DFT results

With r²SCAN, we obtain for the (111) surface plane of SnAuCa in No. 216 a specific surface energy of 0.79 J/m². Calculations on Rh6SiAsP in I4mm with r²SCAN yield a formation energy per atom of -0.71 eV/atom. Calculations on MoLi2O4 in No. 14 with GGA-PBEsol yield a formation energy per atom of -2.18 eV/atom. Experiment gives MoLi2O4 (R-3) a formation enthalpy of -363.36 kcal/mol (298 K). Calculations on SrCa3CdF10 in Cm with r2SCAN+rVV10 yield a computed smallest direct gap of 6.25 eV. With r²SCAN, we obtain for W2CsAs2 in No. 139 a formation energy per atom of -0.23 eV/atom. With r2SCAN+rVV10, we obtain for Be3CdSe4 in No. 121 a density of 4.85 g cm⁻³, a formation energy with respect to competing phases of 52 meV/atom and an E_coh per atom of 3.81 eV/atom. Calculations on ThPbI6 in No. 163 with r2SCAN+rVV10 yield a magnetization M of 0.00 μB/atom. Calculations on the (01-11) surface of Au2Sb in P-3m1 with RPBE yield a RPBE ΔE_ads(*H) of 0.34 eV, a CO adsorption energy (RPBE) of -0.01 eV and a H adsorption energy minus CO adsorption energy (RPBE) of 0.36 eV. With r²SCAN, we obtain for Cs2NbVO6 in Pmc21 (no spin) a formation energy per atom of -2.59 eV/atom. Calculations on CuNbCl6 in Cm with r2SCAN+rVV10 yield a formation energy per atom of -1.34 eV/atom. Calculations on SnPt2Gd in No. 194 with r²SCAN yield a volume per atom of 20.5 Å³/atom. In experiments on it, the volume is 20.15 Å³/atom (diffraction). With HSE, we obtain for Al2SrS4 in No. 122 a computed smallest direct gap of 3.52 eV.